Simulation summary

Formula; Symmetry; Method; Cell volume per atom [Å^3/atom]; lab value
Mg9In14GeS32; P1, No. 1; r2SCAN; 22.2; -
Li3Zn2SbO6; C2/m; r2SCAN+rVV10; 9.5; -
Zr9Ta2C10O2; P-3m1, No. 164; r2SCAN; 12.5; -
Ca2FeGaO5; Pnma, No. 62; HSE06; 12.3; volume = 12.31 Å³/atom (diffraction)
NiCu2Sn3; Cmmm, No. 65; r2SCAN; 18.2; -
Na2GaRhSe4; P2/m, No. 10; HSE06; 22.0; -
ZrGa4; P4/mmm, No. 123; r2SCAN; 17.6; -
TiSi2O6; Cc, No. 9; r2SCAN; 14.5; -
KCuMgSnS4; P31; HSE06; 24.4; -
Ba5Ge2N6; C2/m, No. 12; r2SCAN+rVV10; 20.3; -
Lu2Zn6Th2O6S7; Amm2, No. 38; r2SCAN; 17.8; -
Ge4Ir4O5; P-1, No. 2; r2SCAN; 16.7; -
K3Mo4O12; R-3, No. 148; r2SCAN+U; 16.4; -
Mg3Pt6HgGa2; P4/mmm; r2SCAN; 15.4; -
RbNaInAlF6; F-43m, No. 216; r2SCAN+rVV10; 13.9; -
Ti2O3; C2/c, No. 15; r2SCAN+U+rVV10; 10.6; Ti2O3 (R-3c): volume = 10.44 Å³/atom (diffraction)
Cs2SnWN4; I-4, No. 82; r2SCAN+rVV10; 20.5; -
ThTiSi; I4/mmm, No. 139; r2SCAN; 22.2; -
NaSrCaSiO4F; Fmmm; r2SCAN; 12.2; -
B3AsO6; C2/c; r2SCAN; 12.7; -
Sr7Sn23Sb2O32; P1, No. 1; HSE06; 19.0; -
BiCuBr4; I41/a, No. 88; r2SCAN; 27.6; -
Li3Sr3Nd3Mg17Zn3; R3m, No. 160; r2SCAN; 25.0; -
CsLi2TlSiO4; Ima2; PBEsol; 14.5; -